First-principles data

At the r2SCAN level, Cu$_{4}$VMn$_{3}$O$_{8}$ (space group C2/m) shows a magnetization M of 0.88 Bohr magnetons per atom.
At the PBEsol level, LiMnSeTe (space group Cm) (ε_[100] = -3%, uniaxial) shows a magnetization M of 0.00 Bohr magnetons per atom.
At the PBE+D3(BJ) level, Mg$_{4}$CuO$_{5}$ (space group I4/m) shows a magnetization M of 0.07 Bohr magnetons per atom.
At the PBE+U level, SrMg5EuSi3 (space group P4mm) shows a magnetization M of 0.71 Bohr magnetons per atom.
According to PBEsol, HfVS$_{4}$ (space group P$\bar{4}$m2) has a magnetization M of 0.17 Bohr magnetons per atom.
According to PBEsol, Co5Cu (space group P-62m) (+2.4% uniaxial strain along [1-100]) has a magnetization M of 1.37 Bohr magnetons per atom.
According to r2SCAN, La$_{2}$Y$_{2}$Ni$_{3}$O$_{10}$ (space group I4/mmm) has a magnetization M of 0.20 Bohr magnetons per atom.
According to PBE, Ti$_{3}$VO$_{8}$ (space group P6$_{3}$mc) has a magnetization M of 0.08 Bohr magnetons per atom.
According to r2SCAN, NiPt (space group R$\bar{3}$m) has a magnetization M of 0.55 Bohr magnetons per atom. In experiments on Ni0.5Pt0.5 (alloy, Fm-3m), the saturation moment per atom is 0.22 μB (average moment per atom).
At the PBE level, CaHoPd$_{2}$ (space group Fm$\bar{3}$m) (remark: not the ground state) shows a magnetization M of 0.91 Bohr magnetons per atom.
According to revPBE, WVO$_{4}$ (space group Cmmm) has a magnetization M of 0.37 Bohr magnetons per atom.
According to PBEsol, Cr$_{2}$TiS$_{4}$ (space group C2/m) (ε_[001] = +1%, uniaxial) has a magnetization M of 0.84 Bohr magnetons per atom.
At the PBEsol level, Ru$_{4}$Co (space group R$\bar{3}$m) shows a magnetization M of 0.28 Bohr magnetons per atom.
According to PBE, a sheet of Fe2AsCl (+1.6% uniaxial strain along a shortest lattice vector) has a magnetization M of 1.20 Bohr magnetons per atom.
At the PBEsol0 level, MgNi$_{2}$O$_{3}$ (space group P$\bar{3}$m1) shows a magnetization M of 0.67 Bohr magnetons per atom.
At the PBE+U level, Mn₂SeSO₈ (space group No. 38) (+1% biaxial strain in the (001) plane) shows a magnetization M of 0.83 Bohr magnetons per atom.